Computed values

GeSi2C2Sn (Cm)
functional: GGA-PBEsol
mean atomic volume: 15 Å^3/atom

cubic Cs2GeF6 (No. 225)
functional: PET-MAD-S 1.6 (machine-learned potential)
mean atomic volume: 20 Å^3/atom
measured: volume = 20.18 Å³/atom (diffraction)

epsilon-FeSi-type NiSi
functional: GGA-PBEsol
mean atomic volume: 11 Å^3/atom
measured: NiSi (Pnma): volume = 12.10 Å³/atom (diffraction)

orthorhombic NbLu3O7 (No. 63)
functional: GGA-PBE
mean atomic volume: 13 Å^3/atom

rhombohedral AlNi (No. 166)
functional: DFT-LDA
mean atomic volume: 11 Å^3/atom
measured: AlNi (Pm-3m): volume = 11.96 Å³/atom (diffraction)

InGaAl2O6 (Cm)
functional: MACE-MPA-0 (machine-learned potential)
mean atomic volume: 11 Å^3/atom

YAl2GaN4 (P2/m)
functional: GGA-PBEsol
mean atomic volume: 10 Å^3/atom

w-BN (No. 186)
functional: MACE-MPA-0+D3(BJ) (machine-learned potential)
mean atomic volume: 6 Å^3/atom
measured: BN (F-43m): volume = 5.91 Å³/atom (diffraction)

wolframite-type ScTaO4 (P2/c)
functional: MACE-MPA-0 (machine-learned potential)
mean atomic volume: 12 Å^3/atom

monoclinic Al2Ga2AsSb3 (No. 8)
functional: vdW-DF-cx
mean atomic volume: 28 Å^3/atom

LaPd2Sb2 (P4/nmm)
functional: GGA-PBEsol
mean atomic volume: 22 Å^3/atom

rhombohedral Sn2K2O3 (No. 166)
functional: GGA-PBEsol
mean atomic volume: 21 Å^3/atom
measured: volume = 21.28 Å³/atom (diffraction)

monoclinic ScYN2 (No. 12)
functional: MACE-MPA-0 (machine-learned potential)
mean atomic volume: 13 Å^3/atom

tetragonal Zn2SO (No. 123)
functional: revPBE
mean atomic volume: 14 Å^3/atom

orthorhombic PbMg (No. 51)
functional: EAM (force field)
remark: doubtful: it relaxed to a cell whose proportions differ from the given one's by over 8%
mean atomic volume: 26 Å^3/atom

monoclinic Bi3Sb (No. 8)
functional: PET-OMAD-S (machine-learned potential)
mean atomic volume: 33 Å^3/atom